First-principles data

compound	space group	experiment	theory	remark	result
C4H4I2ZnN2	C2/c, #15	-	DFT-LDA	-	hole mass (harmonic mean over directions) 0.644 m_e
iron(II) bromide	C2/m, #12	FeBr2 (P-3m1): saturation moment per atom = 1.416 μB (in a saturating field, 4.2 K, magnetization above the metamagnetic transition at 3.15 T)	hybrid DFT (HSE06)	not the ground state	magnetic moment 0.00 μB per atom